Calculated properties

crystal & symmetry & system & method & calculated minimum direct band gap [eV] & observed \\
\hline
tungsten molybdenum sulfide (W$_{3}$MoS$_{8}$) & Imm2, orthorhombic & uniaxial strain ∥ [100]: +1% & revTPSS & 1.557 & Mo0.25W0.75S2 (alloy, P63/mmc): band gap = 2.27 eV (1 layer, 300 K, scanning tunnelling spectroscopy) \\